DFT results

compound	space group	case	functional	remark	result	measured
demicheleite-(Cl) (BiSCl)	-	+3% biaxial strain parallel to (001), zero out-of-plane strain	PBE+D3(BJ)	-	energy relative to the unstrained cell 7.948 meV/atom; mean in-plane stress, positive in tension 1.630 GPa	-
CoNi$_2$Pd$_2$ intermetallic	R3m	-	r²SCAN	-	density of states within about 0.2 eV of the Fermi level 1.121 states/eV per atom; spin polarisation near the Fermi level -74.36 %; largest spin moment on one atom 2.100 μB	-
silver chloride AgCl	P6$_3$mc	-	GW (G0W0 from LDA)	-	theoretical smallest direct gap 2.585 eV	AgCl (Fm-3m): smallest direct gap = 5.15 eV
strontium hafnium titanium oxide Sr$_2$HfTiO$_6$	Amm2	initial symmetry: Cm (No. 8)	GGA-PBEsol	-	volume 13.0 Å³ per atom	-
rock-salt TaC	-	-	GGA-PBE	-	elastic constant C44 182.0 GPa	C44 = 190 GPa (B1, single crystal, neutron data)
Ti5MoN6	C2/m	-3.6% uniaxial strain along [001], other dimensions held	WC	-	density of states within about 0.4 eV of the Fermi level 0.426 states/eV per atom	-
indium gallium nitride InGaN$_2$	P3m1	+3.6% [0001]/[1-100] shear strain	GGA-PBEsol	doubtful: the gap is so narrow that the bands may be inverted	hole mass (harmonic mean over directions) 0.136 m_e	-
zirconium tungsten titanium silicide Zr$_2$W$_3$Ti$_3$Si$_8$	Pmm2	-	optB88-vdW	doubtful: it includes the strain energy of another functional's geometry	formation energy -0.20 eV per atom	-
magnesium cadmium gallium oxide MgCdGa$_4$O$_8$	F-43m	uniaxial strain ε = -1% along [110]	AM05	doubtful	hole mass (harmonic mean over directions) 2.946 m_e	-
BaEuNi4P4	C2/m	+1.2% biaxial strain in the (100) plane	GGA-PBEsol	-	longest distance from P to its first shell of neighbours 2.298 Å; strain normal to the (100) plane -1.953 %	-
mercury zinc sulfide HgZnS$_2$	R3m	+3% biaxial strain parallel to (0001), zero out-of-plane strain	Stillinger-Weber (force field)	without LO-TO splitting	highest zone-center phonon frequency 417 cm⁻¹	-
copper iron selenide CuFeSe$_2$	P-42m	(001) biaxial strain, ε = -3%	SevenNet-0 (machine-learned potential)	-	volume 20.1 Å³ per atom	unstrained CuFeSe2 (P-42c): volume = 21.12 Å³/atom (diffraction)
vanadium molybdenum germanide VMoGe$_4$	Pmc2$_1$	-	rSCAN	-	density of states within about 0.4 eV of the Fermi level 0.436 states/eV per atom	-
Ti8Si5Ge3	Pm	+2% biaxial strain in the (001) plane	GGA-PBEsol	-	volume 14.7 Å³ per atom	-
V4Al2CO	P-3m1	-	MACE-MPA-0 (machine-learned potential)	-	lowest optical phonon at the zone centre (negative if imaginary) 103.2 cm⁻¹	-
lanthanum tantalum oxide LaTaO$_4$	P-4m2	-	HSE06@PBE	-	theoretical smallest direct gap 4.512 eV	-
NbVO5	Cm	-1.2% biaxial strain in the (001) plane	r²SCAN	-	energy relative to the unstrained cell 3.867 meV/atom; mean in-plane stress, positive in tension -3.853 GPa	-
InGaPAs	R3m	uniaxial strain ε = +0.75% along [0001]	PET-OMat-S (machine-learned potential)	-	lowest optical phonon at the zone centre (negative if imaginary) 54.98 cm⁻¹	-
3C-SiC	F-43m	+1% biaxial strain in the (001) plane	GGA-PBEsol	-	density 3.175 g/cm³; mean distance to the nearest neighbour 1.896 Å; shortest distance from Si to its first shell of neighbours 1.896 Å; longest distance from Si to its first shell of neighbours 1.896 Å; strain normal to the (001) plane -0.714 %	unstrained SiC (β, cubic, F-43m): density = 3.21 g/cm³ (theoretical)
LaYH$_6$O$_6$	P-6	(0001) biaxial strain, ε = +1.2%	MS2	-	volume 9.4 Å³ per atom	-
GeSiO4	P-3m1	at 2 GPa	HSE06@PBE	-	theoretical smallest direct gap 5.789 eV	-
LaYGa2O6	P4/mmm	on the lattice of LaYAl2O6	GGA-PBE	-	shear modulus (Hill average) 127.1 GPa; Young's modulus (Hill average) 328.0 GPa; elastic constant C11 448.9 GPa; elastic constant C12 171.3 GPa; elastic constant C13 163.5 GPa	-
GeBi2S2Te2	-	sheet, +3.2% uniaxial strain in its plane, at right angles to a shortest lattice vector	GGA-PBEsol	doubtful	electron affinity 4.96 eV	-
wurtzite BP	-	+1% biaxial strain parallel to (0001), zero out-of-plane strain	PBE0	-	theoretical band gap 2.62 eV	unstrained BP (F-43m): band gap = 2.1 eV (indirect)
GaAl6As6Bi	R3m	-	MACE-MPA-0 (machine-learned potential)	-	volume 24.5 Å³ per atom	-
Ga6P4SbAs	Pm	-1.2% biaxial strain in the (001) plane	MACE-MPA-0 (machine-learned potential)	-	energy relative to the unstrained cell 3.038 meV/atom; mean in-plane stress, positive in tension -1.819 GPa	-
AuAlSb4O12	#10	-0.8% biaxial strain in the (010) plane	AM05	doubtful	density of states within about 0.4 eV of the Fermi level 0.097 states/eV per atom	-
hafnium carbide Hf$_6$C$_5$	C2/m	-	GGA-PBEsol	-	volume 13.4 Å³ per atom	-
siderite (FeCO$_3$)	-	(0001) biaxial strain, ε = +0.8%	GGA-PBEsol	-	net magnetic moment 0.80 μB per atom	-
iron carbide Fe$_3$C	Pnma	(100) biaxial strain, ε = -1.5%	GGA-PBEsol	-	longest distance from Fe to its first shell of neighbours 1.977 Å	-
lanthanum iron silicide LaFeSi	P4/nmm	-	r²SCAN	-	volume 20.1 Å³ per atom	-
Mo$_3$S$_5$Se	-	two-dimensional crystal	PET-OMAD-S (machine-learned potential)	-	formation energy -0.92 eV per atom	-